Computed values

## tetragonal MnAlSn (I4mm)
hybrid DFT (HSE06) results
electron band mass: 0.91 mₑ

## cubic CaPdF6 (Fm-3m)
vdW-DF-cx results
volume: 18.1 Å³/atom
measured: CaPdF6 (R-3): volume = 14.18 Å³/atom (diffraction)